* spinel-type C4HgK2N4: hybrid DFT (HSE06) elastic stiffness coefficient c33 22.1 GPa, elastic stiffness coefficient c44 3.0 GPa, elastic stiffness coefficient c66 3.0 GPa
* Re2C (P63/mmc): vdW-DF3-opt2 elastic stiffness coefficient c33 960 GPa, elastic stiffness coefficient c44 259 GPa, elastic stiffness coefficient c66 254 GPa
* Mg2Si (Fm-3m): PBE0 elastic stiffness coefficient c33 128 GPa, elastic stiffness coefficient c44 49.7 GPa, elastic stiffness coefficient c66 49.7 GPa [experiment: C44 = 46.4 GPa (sound velocities)]
* CuMnO2 (C2/m): r²SCAN+D3 elastic stiffness coefficient c33 411 GPa, elastic stiffness coefficient c44 28.9 GPa, elastic stiffness coefficient c66 44.4 GPa
* orthorhombic Br3CsPb: r²SCAN0 elastic stiffness coefficient c33 21.0 GPa, elastic stiffness coefficient c44 6.0 GPa, elastic stiffness coefficient c66 7.1 GPa
* skutterudite CoSb3: DFT (PBEsol) elastic stiffness coefficient c33 205 GPa, elastic stiffness coefficient c44 53.6 GPa, elastic stiffness coefficient c66 53.6 GPa
* β-AgI (P63mc): r²SCAN+D4 elastic stiffness coefficient c33 41.8 GPa, elastic stiffness coefficient c44 3.8 GPa, elastic stiffness coefficient c66 4.1 GPa [experiment: C33 = 35.4 GPa (β, single crystal, 298 K, constant electric field), C44 = 3.73 GPa (β, single crystal, 298 K, constant electric field), C66 = 3.99 GPa (wurtzite, 298 K)]
* cubic perovskite KMnF3 (Pm-3m): B3LYP elastic stiffness coefficient c33 114 GPa, elastic stiffness coefficient c44 25.0 GPa, elastic stiffness coefficient c66 25.0 GPa [experiment: C44 = 27.27 GPa (perovskite, 293 K, sound velocity)]
* alpha-Sr3(PO4)2 (R-3m): revPBE+D3 elastic stiffness coefficient c33 187 GPa, elastic stiffness coefficient c44 42.2 GPa, elastic stiffness coefficient c66 43.8 GPa
* half-Heusler ZrCoSb (F-43m): vdW-DF-cx elastic stiffness coefficient c33 291 GPa, elastic stiffness coefficient c44 71.0 GPa, elastic stiffness coefficient c66 71.0 GPa
* Bi5CsTi3 (P6/mmm): optB86b-vdW elastic stiffness coefficient c33 26.0 GPa, elastic stiffness coefficient c44 12.7 GPa, elastic stiffness coefficient c66 25.4 GPa
* rock-salt PbSe (Fm-3m): optB88-vdW elastic stiffness coefficient c33 126 GPa, elastic stiffness coefficient c44 16.7 GPa, elastic stiffness coefficient c66 16.7 GPa [experiment: C44 = 15.9 GPa (300 K)]